DFT results

With r²SCAN+rVV10, we obtain for K<sub>3</sub>LuI<sub>6</sub> in C2 a ΔE<sub>f</sub> of -1.6 eV atom⁻¹.
Calculations on Ca<sub>2</sub>RuH<sub>6</sub> in Fm-3m with the study of doping limits (r²SCAN, against HSE06's band edges) yield an n-type doping limit below the conduction band minimum of -0.35 eV, a lowest Fermi level attainable by p-type doping, referenced to the VBM of 1.28 eV and a larger of the n-type and p-type doping limits of 1.28 eV.
Calculations on Sc3AgN in Pm-3m with r2SCAN meta-GGA yield a maximum local moment m<sub>max</sub> of 0.14 Bohr magnetons, a μ_0M_s of 0.16 T, an abs(P(E<sub>F</sub>)) of 62 % and an energy change from FM to the most stable non-FM ordering of 19 meV per magnetic atom.
With r²SCAN solubility by mass action in a pair-diffusion simulation, we obtain for P-doped Si (60 nm, 2.6×10²⁰ cm⁻³) on B-doped Si (1×10¹⁷ cm⁻³) annealed for 0.08 s at 1150 °C a N<sub>active</sub> at the surface of 21.6 10¹⁹ cm⁻³.
With r²SCAN+rVV10, we obtain for the (101) surface plane of Yb<sub>3</sub>GeO in Pnma a γ<sub>surf</sub> of 1.3 J m-2.
With HSE06 hybrid DFT, we obtain for LiIrSe2 in P-3m1, no. 164 a theoretical electronic band gap of 1.7 eV.
Calculations on the (110) surface plane of Be<sub>4</sub>P<sub>6</sub>N<sub>12</sub>S in I-43m with r2SCAN meta-GGA (remark: may be polar) yield a γ<sub>surf</sub> of 2.0 J m-2.
With r2SCAN meta-GGA, we obtain for PaCF in R-3m a net spin moment of 0.0 Bohr magnetons per atom.
Calculations on Si, doped with 10^19.3 cm⁻³ B, grown at 1200 °C with 10^0 bar of hydrogen, annealed at 600 °C with VASP (PBEsol) yield a log10 of the free hole concentration p in cm⁻³ of 19.30, an acceptor depth of 0.0263 eV, a log10 dopant solubility [cm^-3] of 20.22 and a thermodynamic supersaturation of -0.314 eV.
Calculations on Pt/Ru(0001) with RPBE yield a d-band center of -2.57 eV, a lowest exchange energy E<sub>ex</sub> with the second layer of 0.93 eV and an OH adsorption energy relative to the scaling line of 0.05 eV.
With r2SCAN meta-GGA, we obtain for K<sub>3</sub>La<sub>2</sub>InO<sub>6</sub> in C2/m a volume per atom of 17 Å³ per atom.
Calculations on Zr<sub>2</sub>Ru<sub>3</sub>Sb<sub>2</sub> in R3m (nonmagnetic calculation) with r²SCAN+rVV10 yield a ΔE<sub>f</sub> of -0.7 eV atom⁻¹.
Calculations on Ba<sub>2</sub>(PO<sub>4</sub>)I in Pbcm with r2SCAN meta-GGA yield a volume per atom of 20 Å³ per atom.
With vdW-DF3-opt2, we obtain for PbAl<sub>2</sub>O<sub>4</sub> in Ama2 a calculated density of 5.42 g/cm^3 and an energy relative to competing phases of 27 meV atom⁻¹. In the lab, PbAl2O4 (P21) shows a density of 5640 kg/m³.
Calculations on CaMgSn<sub>2</sub>O<sub>6</sub> in R3 with r²SCAN+rVV10 yield a theoretical minimum direct energy gap of 3.22 eV.
With a hybrid's calculation of manganese's light (HSE06 ΔSCF on r²SCAN+U's structure, scaled to measurement), we obtain for Cs<sub>2</sub>Mg<sub>2</sub>(SO<sub>4</sub>)<sub>3</sub> in P2<sub>1</sub>3 an E<sub>em</sub>(Mn²⁺) of 2.30 eV.